crystal & space group & case & functional & remark & result & measured \\
\hline
KLaMnO4 & P4/nmm & - & DFT (r2SCAN) & - & maximum local spin moment 2.750 Bohr magnetons & - \\
Y$_2$Mn$_2$S$_7$ & Fd$\bar{3}$m & in the ferromagnetic phase & DFT (r2SCAN) & - & maximum local spin moment 3.144 Bohr magnetons & - \\
MnTe & I$\bar{4}$m2 & - & SCAN & - & maximum local spin moment 4.324 Bohr magnetons & MnTe (NiAs type, P63/mmc): ordered moment = 5 μB (for Mn) \\
CoCrO4 & Pnma & +1.5% shear strain between [001] and [100] & DFT (PBEsol) & - & maximum local spin moment 0.605 Bohr magnetons; strain energy per atom 0.391 meV/atom; τ$_{shear}$ 0.859 GPa & - \\
rhombohedral Cr2Se3 & R-3 & - & optB86b-vdW & - & maximum local spin moment 3.042 Bohr magnetons & ordered moment = 2.6 μB (for Cr, 6.5 K, quoted from the magnetic structure study of Adachi et al.) \\
Cd$_6$RuPtC$_2$ & P4/mmm & - & DFT (PBEsol) & doubtful & maximum local spin moment 0.842 Bohr magnetons & - \\
TiFeCl$_6$ & R3 & - & optB88-vdW & - & maximum local spin moment 3.557 Bohr magnetons & - \\
VMnO$_3$ & R32 & - & RPBE & - & maximum local spin moment 4.079 Bohr magnetons & - \\
CoZn$_5$O$_6$ & P3m1 & biaxial ε$_∥$ = +1%, (0001) plane & DFT (PBE) & - & maximum local spin moment 2.655 Bohr magnetons & - \\
Mg$_4$Cr$_2$O$_7$ & Cmce & - & DFT (r2SCAN) & - & maximum local spin moment 2.810 Bohr magnetons & - \\
Y8MnGa3 & P63mc & - & DFT (PBE) & - & maximum local spin moment 2.120 Bohr magnetons & - \\
Li2MnSiO4 & Fmm2 & - & DFT (PBE) & - & maximum local spin moment 4.746 Bohr magnetons & - \\
VWO5 & Pmn21 & spins ferromagnetic & DFT (PBEsol) & - & maximum local spin moment 0.664 Bohr magnetons & - \\
Sr$_2$HfMnO$_6$ & P4/mmm & - & DFT (PBEsol) & not the ground state & maximum local spin moment 2.802 Bohr magnetons & - \\
NiO & R$\bar{3}$m & uniaxial strain ∥ [0001]: +2.4%, transverse dimensions constant & DFT (LDA) & - & maximum local spin moment 1.177 Bohr magnetons & unstrained NiO (rhombohedral, R-3m): ordered moment = 2 μB (for Ni, neutron diffraction) \\
K3NaFeCl6 & R-3m & - & DFT (LDA) & - & maximum local spin moment 3.358 Bohr magnetons & - \\